Crystal & Symmetry & System & Theory & Remark & Result & measured \\
\hline
GeSiO4 & P1 & C2 order with 75% unlike pairs & HSE06@PBE & - & calculated Eg 5.92 eV & - \\
In₃Ag₁₂Au & Pmmm, No. 47 & +0.8% uniaxial strain along [010] & r²SCAN & - & volume 18.2 Å3/atom & - \\
cubic aluminium phosphide & - & - & r²SCAN & - & hole effective mass (harmonic mean over directions) 0.365 m_e & - \\
LiSbTe₂ & R3̄m, No. 166 & - & PBE+D3 & - & formation enthalpy -0.47 eV/atom & - \\
AgInPCl & P-6m2 & at 4 GPa & GGA-PBE & - & volume 24.3 Å3/atom & - \\
Cd₃SeTe₂ & C222, No. 21 & - & GGA-PBEsol & - & electronic DOS in a window of about ±0.2 eV centered on the Fermi energy 0.009 states/eV per atom & - \\
SiO₂ (silicon dioxide) & P6₄22, No. 181 & +1.5% uniaxial strain along [1-100] & PBE0@PBE & - & calculated Eg 8.27 eV & unstrained SiO2 (P3221): optical gap = 9.65 eV (low-loss EELS onset) \\
InSc₂YN₄ & P4mm, No. 99 & - & GGA-PBEsol & - & bulk modulus 182 GPa & - \\
TiZrSr₂O₆ & I4/m, No. 87 & -1.5% biaxial strain in the (110) plane & GGA-PBEsol & doubtful: the result may have an error that comes from the set-up or the analysis & conduction-band effective mass 0.76 m_e & - \\
Fe₂CrP₁₂ & P2₁/c, No. 14 & - & GGA-PBE & - & formation enthalpy -0.34 eV/atom & - \\
Nb₂S₃Se & P3m1, No. 156 & - & GFN1-xTB (tight binding) & - & lowest zone-center optical phonon frequency (negative if imaginary) -46.92 cm⁻¹ & - \\
MoWS₄ & P6̄m2, No. 187 & -1.2% uniaxial strain along [11-20] & PBE+D3(BJ) & - & lowest zone-center optical phonon frequency (negative if imaginary) 33.79 cm⁻¹; average high-frequency dielectric constant 12.13; direction-averaged n(0) 3.484 & - \\
VHfN₂ & P4/mmm, No. 123 & spins ferromagnetic & GGA-PBEsol & - & net spin moment 0.23 μB per atom & - \\
Cr4TiCN4 & P3m1 & - & SevenNet-l3i5 (machine-learned potential) & - & lowest zone-center optical phonon frequency (negative if imaginary) 97.86 cm⁻¹ & - \\
MnRhB2P2 & Pm & - & r²SCAN & doubtful: it includes the strain energy of another functional's geometry & formation enthalpy -0.10 eV/atom & - \\
rock-salt HfC & Fm-3m & +1% biaxial strain in the (001) plane & GGA-PBEsol & - & electronic DOS in a window of about ±0.2 eV centered on the Fermi energy 0.144 states/eV per atom; strain energy 4.450 meV per atom; average in-plane stress (σxx + σyy)/2 (tensile > 0) 5.776 GPa & - \\
Mo9NiSi6 & I-42m & - & GGA-PBE & - & highest spin moment of any atom 0.000 Bohr magnetons & - \\
NaBiS2 & Fdd2 & - & GGA-PBE & doubtful: it includes the strain energy of another functional's geometry & total energy with respect to the P4/mmm structure -76.36 meV per atom & - \\
bcc potassium metal & - & - & AM05 & - & calculated Eg 0.00 eV & band gap = 0 eV (bcc, a metal, no gap) \\
SnFe₃Mn₃Ge & P6̄m2, No. 187 & - & GGA-PBEsol & - & net spin moment 1.31 μB per atom & - \\
protoenstatite (magnesium metasilicate) & - & -4.5% biaxial strain in the (010) plane & LDA & - & distance from Mg to its farthest first-shell neighbor 2.240 Å; relative change in the (010) interplanar spacing 4.779 % & - \\
MnP-type platinum monogermanide & Pnma, No. 62 & +1.6% biaxial strain in the (001) plane & r²SCAN & - & distance from Ge to its farthest first-shell neighbor 2.728 Å; relative change in the (001) interplanar spacing -1.644 % & - \\
AlNi₂W & Fm3̄m, No. 225 & on the lattice of TiNi2Al & LDA & - & net spin moment 0.00 μB per atom & - \\
InAlAs2 & P-3m1 & - & GGA-PBEsol & - & calculated Eg 0.00 eV & - \\